Computed values

Q: What does SG4 give for CaPb4Te5 [I4/m]?
A: The computed band gap is 1.1 eV.

Task: estimate the HSE06 hybrid DFT result for Zn2NI [Pnma].
Answer: computed band gap 2.9 eV

Q: What does HSE06 hybrid DFT give for Ti2V2W3 (10-11) [R-3m] (t_film = 11.2 Å)?
A: The computed band gap is 0.0 eV.

Q: What does r2SCAN meta-GGA give for Co2AlSi (110) [P4/mmm] (t_film = 3.8 Å)?
A: The computed band gap is 0.0 eV.

Q: What does HSEsol give for ScZrCoSi2 (001) [C2/m] (t_film = 8.2 Å)?
A: The computed band gap is 0.0 eV.

Measurements on bulk FeGe2 (I4/mcm) find a band gap of 0 eV (metallic, no gap).
Task: estimate the HSE06 hybrid DFT result for CuAl2-type iron digermanide (100) (t_film = 5.8 Å).
Answer: computed band gap 0.0 eV

Q: What does GW (G₀W₀@r2SCAN) give for PbB2Se4 [I422]?
A: The computed band gap is 2.3 eV.

Q: What does vdW-DF-C09 give for CsSnBi (10-10) [P63mc] (t_film = 7.9 Å)?
A: The computed band gap is 0.0 eV.

Q: What does PBEsol+DMFT give for a (100) slab of dirubidium chromium tetrachloride (Rb2CrCl4) [I4/mmm] (t_film = 5.0 Å)?
A: The computed band gap is 2.1 eV.

Task: estimate the HSEsol result for Ca2Zn3In (010) [Cm] (t_film = 6.8 Å).
Answer: computed band gap 0.0 eV

Q: What does HSEsol give for Ti4NiAl7 (001) [Immm] (t_film = 12.0 Å)?
A: The computed band gap is 0.0 eV.

Task: estimate the HSE06 hybrid DFT result for a slab cut parallel to the (010) plane of TaW2Mo (thickness: approx. 11 Å, indexing: ordered cell, substitution: Nb for outermost Mo).
Answer: computed band gap 0.0 eV